Calculated properties

## TbC3O6H3 [R3m]
DFT-HSE06 results
maximum spin magnetic moment on a single atom: 5.940 μB
observed: ordered moment = 8.86 μB (for Tb, 1.5 K, neutron powder diffraction in a 3 T field)

## Ba2RuAlO6 [R-3m]
SOGGA results
remark: not the ground state
maximum spin magnetic moment on a single atom: 1.836 μB

## Sr11LuO24 [Amm2]
DFT-r2SCAN results
maximum spin magnetic moment on a single atom: 0.430 μB

## RaCrS2 [P4/nmm], (001) slab, 9.1 Å thick
DFT-HSE06 results
maximum spin magnetic moment on a single atom: 3.490 μB

## MgFeF4 [C2/c]
DFT-HSE06 results
maximum spin magnetic moment on a single atom: 3.603 μB

## 1T-VS2
HISS results
maximum spin magnetic moment on a single atom: 1.204 μB

## SrH2S2 [P-3m1], neutral vacant hydrogen site (Va(H)), supercell of 45 atoms
vdW-DF-C09 results
remark: doubtful: differences from other cells or methods may come from unequal k-meshes, smearings or other settings
maximum spin magnetic moment on a single atom: 0.710 μB

## HoRh2B2C [I4/mmm], (100) slab, 3.7 Å thick
PBEsol+SOC results
remark: not the ground state
maximum spin magnetic moment on a single atom: 3.462 μB
largest orbital moment magnitude on any atom: 3.821 μB